Computed values

DFT-PBE predicts that CaCo2P2 [I4/mmm, #139] has a net magnetic moment of 0.23 μB/atom.
SCAN gives SrCaZrMnO6 [Pmmm] a net magnetic moment of 0.30 μB/atom.
DFT-PBE predicts that Ni [Fm-3m] has a net magnetic moment of 0.63 μB/atom. In experiments on it, the saturation moment per atom is 0.6 μB (bulk value).
DFT-PBE predicts that Sr2RuNbO6 [P4/mmm] has a net magnetic moment of 0.12 μB/atom.
DFT-PBEsol gives Co3Pd [Imm2, #44] (under uniaxial strain of -3% in the [100] direction) a net magnetic moment of 1.36 μB/atom.
PBE0 gives CdNiCl4 [C2/m, #12] (under uniaxial strain of -2.4% in the [010] direction) a net magnetic moment of 0.33 μB/atom.
DFT (r2SCAN) predicts that Ag5FeF8 [R-3m, #166] has a net magnetic moment of 0.36 μB/atom.
PW91 predicts that FeCoPtNi [Pmmm, #47] (biaxially strained by +2.4% in the (010) plane) has a net magnetic moment of 1.44 μB/atom. Experiment gives unstrained FeCoPtNi (alloy, Fm-3m) a saturation moment per atom of 1.452 μB (50 K, isothermal magnetization).